DFT results

HSE06@PBE gives SiGe5N8 (Pm) (+2.4% uniaxial strain along [010]) a calculated smallest direct gap of 3.629 eV.
MACE-MPA-0 (machine-learned potential) gives HfSn2O6 (I4/mmm, No. 139) a volume of 11 Å³ per atom.
PBEsol gives ZrTiSe4 (P2/m, No. 10) a density of states within about 0.2 eV of the Fermi level of 0.174 states/eV per atom.
r²SCAN gives ZrGeSiO6 (P2) a volume of 18 Å³ per atom.
PBEsol gives ZrNb2MoN4 (P-3m1, No. 164) (biaxial ε∥ = -2%, (11-20) plane) a strain normal to the (11-20) plane of 1.828 %.
PBEsol gives NaLi2Sb (Fm-3m, No. 225) a calculated smallest direct gap of 1.614 eV.
In the lab, unstrained SiC (3C, F-43m) shows a smallest direct gap of 6.0 eV (298 K). HSE06@PBE gives wurtzite SiC (uniaxial strain ∥ [0001]: -1.5%) a calculated smallest direct gap of 4.970 eV.
In experiments on Fe (Fm-3m), the ordered moment is 0.7 μB (fcc, for Fe, metastable fcc phase). r²SCAN gives fcc Fe (Fm-3m) (remark: not the ground state) a density of states within about 0.2 eV of the Fermi level of 0.812 states/eV per atom, a mean Fermi velocity of 4.364 10⁵ m/s, a spin polarisation near the Fermi level of -68.31 % and a largest spin moment on one atom of 2.876 μB.
GFN1-xTB (tight binding) gives WMoS4 (P-6m2) (remark: doubtful: it relaxed to a cell whose proportions differ from the given one's by over 8%) a lowest optical phonon at the zone centre (negative if imaginary) of 22.72 cm⁻¹.
PBE gives Mg3CdCu2Te6 (Pm, No. 6) an energy of formation of -0.5 eV per atom.
SevenNet-l3i5 (machine-learned potential) predicts that BaCaMn2Bi4 (P4mm, No. 99) (biaxial ε∥ = -2%, (100) plane) (remark: not the ground state) has an energy relative to the unstrained cell of 3.891 meV/atom and a mean in-plane stress, positive in tension of -1.075 GPa.
As measured, unstrained La2CoO4 (phase not stated) has an ordered moment of 2.9 μB (single crystal, for Co, same in both magnetic phases, not corrected for zero-point reduction, neutron diffraction). PBEsol predicts that La2CoO4 (I4/mmm) (-1% biaxial strain in the (001) plane) has a density of states within about 0.2 eV of the Fermi level of 0.363 states/eV per atom, a spin polarisation near the Fermi level of -69.18 %, a largest spin moment on one atom of 1.336 μB, an energy relative to the unstrained cell of 2.165 meV/atom and a mean in-plane stress, positive in tension of -2.858 GPa.
LDA gives GeSi2 (I-4m2, No. 119) a lowest optical phonon at the zone centre (negative if imaginary) of 99.47 cm⁻¹.
PET-MAD-S 1.6 (machine-learned potential) gives Li4AgBr5 (R-3m) a volume of 21 Å³ per atom.
PBE+D3(BJ) predicts that Zn2AsBr (R3m) has an energy of formation of -0.4 eV per atom.
PBE+U gives Rb3FeSi2O7 (C2/c, No. 15) an energy of formation of -2.6 eV per atom.
PBE+U predicts that RbNa2V3O9 (P-1, No. 2) has an energy of formation of -2.4 eV per atom.
LDA gives an ultrathin sheet of ZrSnSe4 (+2.4% in-plane uniaxial strain perpendicular to the shortest lattice vector) a density of states within about 0.2 eV of the Fermi level of 0.186 states/eV per atom, an energy relative to the unstrained cell of 3.469 meV/atom and a uniaxial stress, positive in tension of 1.235 N/m.
MACE-MPA-0 (machine-learned potential) gives Sc5PtSb3 (P63/mcm, No. 193) a volume of 22 Å³ per atom.
PBE+D3(BJ) predicts that Hf4S5Se3 (Cm, No. 8) (at a pressure of 4 GPa) has a volume of 21 Å³ per atom.
SevenNet-l3i5 (machine-learned potential) predicts that GeSi4 (C2/m, No. 12) (uniaxial strain ∥ [010]: +3%) has a volume of 21 Å³ per atom.
r²SCAN predicts that Co2Pt3Si10 (I4/mmm, No. 139) (at a pressure of 6 GPa) has a density of states within about 0.4 eV of the Fermi level of 0.155 states/eV per atom.
PET-OMat-S (machine-learned potential) gives Pb2HgTe3 (Immm, No. 71) an energy of formation of -0.3 eV per atom.
PBE predicts that K2MgNi4Ge3 (I4/mmm, No. 139) has a volume of 20 Å³ per atom.
Experimentally, Ge (Fd-3m) has a volume of 22.63 Å³/atom (298 K, diffraction). GFN1-xTB (tight binding) gives 2H-Ge a volume of 24 Å³ per atom.
PET-OMAD-S (machine-learned potential) gives PbSi5Ge6 (P-4m2, No. 115) a volume of 23 Å³ per atom.
LDA predicts that WMoS2Se2 (P3m1, No. 156) has an energy of formation of -0.9 eV per atom.
In the lab, Hg11Ga4P4Cl16 (C2/m) shows a volume of 29.07 Å³/atom (293 K, diffraction). PET-OMAD-S (machine-learned potential) gives Hg11Ga4P4Cl16 (C2/m, No. 12) a volume of 30 Å³ per atom.
PBEsol predicts that Si6Ge3CSn2 (Cm, No. 8) (under biaxial strain of -2.25% in the (001) plane, other dimensions fixed) has a calculated band gap of 0.0 eV.
PBEsol gives HfZr2CN2 (P-3m1) an energy of formation of -1.7 eV per atom.
PBEsol gives NaLiNb2O6 (R3, No. 146) (at a pressure of 6 GPa) a volume of 11 Å³ per atom.
PBE predicts that Pt3NiAl2 (Pmma, No. 51) has a net moment of 0.0 μB per atom.